First-principles data

* ordered Cd₀.₅Zn₀.₅Se (P4̄m2, #115), [001] axis strained by -3%, remaining dimensions unchanged: PET-OMAD-S (machine-learned potential) strain energy Es 5.452 meV atom⁻¹, uniaxial normal stress (compression negative) -2.348 GPa
* lithium antimonide (Fm3̄m, #225), uniaxially strained by +1.6% along [110]: PBEsol effective mass of electrons 0.37 m_e
* Au2PdSn (P-6m2): r²SCAN (remark: without LO-TO splitting) highest-frequency Γ mode without LO–TO splitting 164 cm-1
* O3-NaScO2 (R-3m), +1% biaxial strain in the (0001) plane: PW91 (remark: doubtful) directional harmonic mean hole mass ⟨1/mh*⟩⁻¹ 1.000 m_e
* GaAlN2 (R-3m), +0.8% uniaxial strain along [0001]: HSE06@PBE computed minimum direct band gap 4.155 eV
* B2 titanium aluminide (Pm3̄m, #221): WC density of states within about 0.2 eV of the Fermi energy 1.164 states/eV per atom, mean Fermi velocity ⟨vF⟩ 2.757 10⁵ m/s
* K4Li4Te3S (I4mm): PET-OMAD-S (machine-learned potential) cell volume per atom 27.2 Å^3/atom
* TiAg₃ (P4/mmm, #123): MACE-MPA-0 (machine-learned potential) (remark: without LO-TO splitting) highest-frequency Γ mode without LO–TO splitting 190 cm-1
* ScYN₂ (R3m, #160): PBEsol (remark: doubtful) directional harmonic mean hole mass ⟨1/mh*⟩⁻¹ 1.571 m_e
* AlB2-type TiB2 (P6/mmm): LDA cell volume per atom 8.2 Å^3/atom [observed: volume = 8.59 Å³/atom (diffraction)]
* θ-Al2Cu (I4/mcm), at 3 GPa: LDA density of states within about 0.2 eV of the Fermi energy 0.324 states/eV per atom
* ordered Mg₂Sn₀.₂₅Ge₀.₇₅ (Pm3̄m, #221): PBEsol density ρ 3.276 g/cm³, mean nearest-neighbour (NN) spacing 2.784 Å, unit-cell edge length a 6.457 Å, Ge–neighbour distance averaged over the 8 closest atoms 2.778 Å, Sn–neighbour distance averaged over the 8 closest atoms 2.851 Å
* HfPdSi (Pnma, #62): PBEsol E_f -1.03 eV/atom
* zincblende aluminum arsenide, biaxial ε∥ = +1.5%, (110) plane: r²SCAN+D3(BJ) strain energy Es 5.135 meV atom⁻¹, average in-plane normal stress (+ tensile, − compressive) 2.434 GPa
* zinc-blende SiGe (F-43m), -1% biaxial strain in the (001) plane: PBEsol density ρ 3.988 g/cm³, mean nearest-neighbour (NN) spacing 2.388 Å, smallest first-neighbour distance of germanium 2.388 Å, maximum distance from Ge to its first-shell neighbors 2.388 Å, strain perpendicular to the (001) plane 0.756 %
* LaAgSb₂ (P4/nmm, #129): PBEsol (remark: without LO-TO splitting) highest-frequency Γ mode without LO–TO splitting 160 cm-1 [observed: highest zone-centre phonon = 151 cm⁻¹ (single crystal, 295 K, Raman)]